{"formula": "InGa2Sb3", "sg": "Pmm2", "xc": "revTPSS", "calculated energy band gap [eV]": 0.00}
{"formula": "tetragonal BaZrO3 (barium zirconium oxide)", "sg": "I4/mcm", "experiment": "BaZrO3 (Pm-3m): band gap = 5.1 eV (powder, UV-vis diffuse reflectance)", "xc": "HSE06", "calculated energy band gap [eV]": 4.72}
{"formula": "Cd3MgSTe3", "sg": "R3m", "xc": "HSE06", "calculated energy band gap [eV]": 1.35}
{"formula": "ZrTeSeCl2", "sg": "Cm", "xc": "HSE12", "calculated energy band gap [eV]": 1.13}
{"formula": "orthorhombic Pd3 Pt1 Ti2", "sg": "Pmm2", "xc": "optB88-vdW", "remark": "doubtful: it relaxed to a cell whose proportions differ from the given one's by over 8%", "calculated energy band gap [eV]": 0.00}
{"formula": "hexagonal Ga3 Ni1 Pt2 Zr3", "sg": "P-62m", "xc": "HSE06", "calculated energy band gap [eV]": 0.00}
{"formula": "orthorhombic Ag1 Al2 Co4 Cu1", "sg": "Cmmm", "case": "+1.5% biaxial strain in the (001) plane", "xc": "HISS", "calculated energy band gap [eV]": 0.00}
{"formula": "Ba2Sc2O5", "sg": "P4/mmm", "xc": "B3LYP", "calculated energy band gap [eV]": 3.36}
{"formula": "orthorhombic C1 N2 Si1", "sg": "Pmn2_1", "xc": "HSE06", "calculated energy band gap [eV]": 2.78}
{"formula": "GaBAsSb", "sg": "Pmm2", "case": "at 6 GPa", "xc": "TPSS", "calculated energy band gap [eV]": 0.00}
{"formula": "orthorhombic Ca2 Ni1 Rh1 Zn1", "sg": "Imm2", "case": "at 6 GPa", "xc": "HSE06", "calculated energy band gap [eV]": 0.00}
{"formula": "monoclinic CaAl2O4 (calcium monoaluminate)", "sg": "P2_1/m", "case": "-1.6% biaxial strain in the (001) plane", "xc": "HSE06", "calculated energy band gap [eV]": 6.75}
{"formula": "tetragonal ordered HfSi0.5Ge0.5O4", "sg": "I-4m2", "xc": "r²SCAN+D3(BJ)-ATM", "calculated energy band gap [eV]": 5.72}
{"formula": "triclinic Pd1 S4 Si1", "sg": "P-1", "xc": "DSH", "calculated energy band gap [eV]": 1.20}
{"formula": "monoclinic P1 S2", "sg": "C2/m", "xc": "r²SCAN+D3(BJ)", "calculated energy band gap [eV]": 0.96}
{"formula": "AlBP2", "sg": "Pmn21", "case": "+2.4% uniaxial strain along [001], other dimensions held", "xc": "HSE06", "calculated energy band gap [eV]": 1.33}
{"formula": "orthorhombic SnTe (stannous telluride)", "sg": "Pnma", "case": "-2% biaxial strain in the (100) plane", "experiment": "unstrained SnTe (rock salt): band gap = 0.18 eV (300 K, direct)", "xc": "r²SCAN", "calculated energy band gap [eV]": 0.00}
{"formula": "BaPdS2O6", "sg": "C2/c", "case": "on the lattice of BaPdSe2O6", "xc": "SCAN0", "calculated energy band gap [eV]": 3.94}
{"formula": "Ta2Sn", "sg": "I4/mmm", "xc": "LDA", "calculated energy band gap [eV]": 0.00}
{"formula": "Cd5S3Te2", "sg": "I-4m2", "experiment": "CdS0.6Te0.4 (alloy): optical gap = 1.54 eV (film, direct allowed transition, Tauc plot)", "xc": "HSE06", "calculated energy band gap [eV]": 1.37}
{"formula": "orthorhombic S1 Se1 Si1", "sg": "Cmmm", "case": "at 2 GPa", "xc": "HSE06+D3(BJ)", "calculated energy band gap [eV]": 2.95}
{"formula": "tetragonal Pb1 V2", "sg": "I4/mmm", "xc": "GGA-PBEsol", "calculated energy band gap [eV]": 0.00}
{"formula": "tetragonal Ag1 K1 Li1 Te4 V1", "sg": "I-4", "xc": "HSE06", "calculated energy band gap [eV]": 0.67}
{"formula": "trigonal Pt1 Se6 Sn1 Ti1", "sg": "P312", "xc": "GGA-PBEsol", "remark": "doubtful: the gap is so narrow that the bands may be crossed or inverted", "calculated energy band gap [eV]": 0.11}
{"formula": "alpha-silver gallate", "sg": "R-3m", "experiment": "optical gap = 2.4 eV (powder, optical onset)", "xc": "HSE06", "calculated energy band gap [eV]": 2.06}
{"formula": "rhombohedral P1 Sc2 Se1", "sg": "R-3m", "xc": "HSE06", "calculated energy band gap [eV]": 0.00}
{"formula": "cubic SrIn2O4 (strontium indium oxide)", "sg": "Fd-3m", "experiment": "SrIn2O4 (tunnel structure, Pnma): band gap = 3.6 eV", "xc": "HSE06", "calculated energy band gap [eV]": 3.31}
{"formula": "vanadium aluminium carbide MAX phase", "case": "-1% biaxial strain in the (11-20) plane", "experiment": "unstrained V2AlC (MAX phase, P63/mmc): band gap = 0 eV (a metal, no gap)", "xc": "HSE06", "calculated energy band gap [eV]": 0.00}
{"formula": "CaBi", "sg": "P63/mmc", "xc": "vdW-DF3-opt2", "calculated energy band gap [eV]": 0.00}
{"formula": "MgSiO3", "sg": "Ibam", "experiment": "MgSiO3 (enstatite, Pbca): band gap = 8.8 eV (300 K, normal-incidence specular reflectance)", "xc": "evGW0@r²SCAN", "calculated energy band gap [eV]": 7.61}
{"formula": "tetragonal ordered ZnSn0.5Si0.5As2", "sg": "I-4", "xc": "HSE06", "calculated energy band gap [eV]": 1.34}
{"formula": "CsTlAg2Br3Cl", "sg": "P1", "xc": "HSE06", "calculated energy band gap [eV]": 3.87}